DFT results

When cubic Be1 P1 S4 Sc3 (P$\bar{4}$3m, cubic) is calculated with PBE (remark: without LO-TO splitting), the maximum zone-center phonon frequency (no LO-TO splitting) is 629 1/cm.
When trigonal Be1 Se2 Zn1 (P3m1, trigonal) ([0001]–[11$\bar{2}$0] shear strain: +4.5%) is calculated with HSE06@PBE, the calculated lowest direct bandgap is 3.096 eV.
When hexagonal Mg1 Se2 Zn1 (P6$_{3}$mc, hexagonal) ((0001) plane strained biaxially by +3.6%) is calculated with PBEsol, the volume is 26.0 Å³ per atom.
When Janus SnSSe (P3m1, trigonal) ((0001) plane strained biaxially by +1.6%) is calculated with PBE+D3, the strain energy is 4.292 meV atom⁻¹ and the ⟨σ$_{∥}$⟩ (tension positive) is 1.694 GPa.
When orthorhombic Nb1 Si8 Ti3 (Pmm2, orthorhombic) (uniaxial strain ∥ [100]: +2%) is calculated with LDA (remark: doubtful: the average over energy may be far from the value at the Fermi level itself, and can even change the other way), the near-Fermi-level density of states (DOS, window half-width ≈ 0.4 eV) is 0.347 states/eV per atom.
We ran PBE+U on Cu4Ga2O7 (P63/mmc) and found that its maximum site-projected spin moment is 0.598 μB.
When a nanosheet of S2 Se2 Sn1 Zr1 (both in-plane lattice constants changed by -3%) is calculated with RPBE, the calculated bandgap energy is 0.00 eV.
When monoclinic Ge3 Si3 Sn2 (Pm, monoclinic) is calculated with r²SCAN, the formation energy is 0.11 eV/atom.
When hexagonal B1 C1 Co1 (P$\bar{6}$m2, hexagonal) is calculated with PBE, the crystallographic density D$_{x}$ is 5.819 g/cm3, the average nearest-neighbour interatomic distance is 1.851 Å, the length of lattice vector a is 2.734 Å, the lattice constant c is 3.603 Å and the average of the 12 shortest interatomic distances from the Co site is 2.395 Å.
We ran r2SCAN+SOC on a nanosheet of Rh1 S4 Ta1 and found that its ionization energy is 6.17 eV.
We ran PBEsol on monoclinic Ag1 Co1 Ge4 Ni2 (Pm, monoclinic) and found that its near-Fermi-level density of states (DOS, window half-width ≈ 0.2 eV) is 0.346 states/eV per atom.
When zinc-blende AlAs (F-43m) (at 3 GPa) is calculated with PBEsol, the conduction-band effective mass is 0.30 m0. In the lab, AlAs (F-43m) at ambient pressure shows an electron mass of 0.71 m_e (density-of-states, X minimum).
When a sheet of Sb2Te3 (+0.5% biaxial strain in its plane) is calculated with LDA (remark: without LO-TO splitting), the maximum zone-center phonon frequency (no LO-TO splitting) is 177 1/cm.
We ran PBE+D3(BJ) on 3R-MoSSe ((0001) plane strained biaxially by -3%) and found that its strain energy is 27.30 meV atom⁻¹ and its ⟨σ$_{∥}$⟩ (tension positive) is -8.318 GPa.
When InGa3Sb3As (P3m1) is calculated with LDA, the near-Fermi-level density of states (DOS, window half-width ≈ 0.2 eV) is 0.057 states/eV per atom.
When tetragonal Cl6 Cs1 Na1 Pb2 (P4/mmm, tetragonal) is calculated with PBEsol, the formation energy is -1.38 eV/atom.
We ran Buckingham (force field) on brookite TiO$_{2}$ (Pbca, orthorhombic) ((001) plane strained biaxially by -0.5%) and found that its strain energy is 0.474 meV atom⁻¹ and its ⟨σ$_{∥}$⟩ (tension positive) is -1.458 GPa.
We ran PBEsol on tetragonal Ga1 In1 Se3 (I4/mcm, tetragonal) and found that its crystallographic density D$_{x}$ is 6.033 g/cm3, its average nearest-neighbour interatomic distance is 2.592 Å, its length of lattice vector a is 6.885 Å, its lattice constant c is 9.788 Å and its mean distance between the Se site and its first-shell neighbors is 2.691 Å.
When tetragonal Ba2 O6 Sn1 Zr1 (P4/mmm, tetragonal) (ordered P4/mmm structure with 33% unlike-atom pairs) is calculated with PET-OMat-S (machine-learned potential), the total energy with respect to the I4/m-ordered phase is 13.94 meV atom⁻¹.
We ran PBEsol on TiGeO4 (F-43m) (at 4.5 GPa) (remark: without LO-TO splitting) and found that its maximum zone-center phonon frequency (no LO-TO splitting) is 1101 1/cm.
When ferroelectric orthorhombic ZrO$_{2}$ ((001) plane strained biaxially by +2%) is calculated with LAK, the volume is 12.1 Å³ per atom. Experiment gives unstrained ZrO2 (Pca21) a volume of 11.28 Å³/atom (diffraction).
We ran PBEsol on orthorhombic ZnSiN$_{2}$ and found that its volume is 10.3 Å³ per atom.
When Fe2CoCu (P2/m) (+2.4% biaxial strain in the (001) plane) is calculated with EAM (force field), the strain energy is 10.53 meV atom⁻¹ and the ⟨σ$_{∥}$⟩ (tension positive) is 5.608 GPa.
When Mn3CuZn4 (Cmmm) is calculated with LDA, the near-Fermi-level density of states (DOS, window half-width ≈ 0.2 eV) is 0.726 states/eV per atom, the spin polarization near the Fermi level is -41.21 % and the maximum site-projected spin moment is 2.635 μB.
We ran rev-vdW-DF2 on tetragonal Hf1 O8 Ti1 Zr2 (I$\bar{4}$2m, tetragonal) and found that its directional harmonic mean hole mass ⟨1/m$_{h}$*⟩⁻¹ is 1.602 m0.
We ran PBEsol on rock-salt BaO (Fm$\bar{3}$m, cubic) (pressure: 2 GPa) and found that its conduction-band effective mass is 0.46 m0. Experiment gives BaO (phase not stated) at ambient pressure an electron mass of 0.86 m_e (500 to 700 K, polaron, Hall mobility).
When monoclinic Ge1 N4 Si2 (Pm, monoclinic) ((100) plane strained biaxially by -1.2%) is calculated with LDA, the conduction-band effective mass is 0.43 m0.
When orthorhombic Ta1 W1 (Cmmm, orthorhombic) (+3% axial strain along [100] at fixed cross-section) is calculated with EAM (force field), the strain energy is 15.71 meV atom⁻¹ and the uniaxial stress (tension positive) is 9.636 GPa.
When K2NaAlF6 (Fm-3m) (+1% biaxial strain in the (110) plane) is calculated with PBEsol, the strain energy is 0.405 meV atom⁻¹ and the ⟨σ$_{∥}$⟩ (tension positive) is 0.931 GPa.
When monoclinic Ag1 In1 Sn1 (Cm, monoclinic) ((010) plane strained biaxially by -2%) is calculated with PBE, the calculated bandgap energy is 0.00 eV.
When tetragonal Hf3 Si2 (P4/mbm, tetragonal) is calculated with r²SCAN, the volume is 17.9 Å³ per atom.
When monoclinic Ni1 Pd4 Pt3 Si8 (Pm, monoclinic) (pressure: 6 GPa) is calculated with PBE, the near-Fermi-level density of states (DOS, window half-width ≈ 0.4 eV) is 0.251 states/eV per atom.